cubic Au<sub>2</sub>HfAl (Fm-3m)
functional: BLYP
formation energy: -0.50 eV/atom

Li2ZrF6 (P-31m)
functional: HSEsol
calculated band gap: 9.20 eV

monoclinic potassium ytterbium tungstate (C2/c)
functional: revPBE
formation energy: -2.25 eV/atom

chalcopyrite copper indium sulfide
functional: rVV10
formation energy: -0.52 eV/atom
observed: formation enthalpy -221.7 kJ/mol